DFT results

Eu2Pt (Fm-3m) was studied in DFT (r2SCAN), where its average DOS within approximately ±0.2 eV of the Fermi level equals 1.829 states/eV per atom, its mean Fermi velocity ⟨v$_F$⟩ equals 0.981 10⁵ m/s, its electron spin polarization in an energy window around E$_F$ equals 83.25 % and its max. atomic spin moment m$_s$ equals 6.553 μ_B.
KTlBa$_2$Br$_6$ (R3) was studied in hybrid DFT (HSE06), where its volume equals 43.6 A^3/atom.
Pb$_4$S$_2$SeTe (P3m1) was studied in MACE-MPA-0 (machine-learned potential), where its enthalpy of formation equals -0.40 eV per atom.
Within B1WC, Sr$_3$V$_2$O$_8$ (strontium orthovanadate) (R-3m) (+3% (0001) biaxial strain, out-of-plane dimension fixed) is found to have a calculated band gap of 5.14 eV. In experiments on unstrained Sr3V2O8 (R-3m), the band gap is 3.75 eV (powder, UV-vis diffuse reflectance).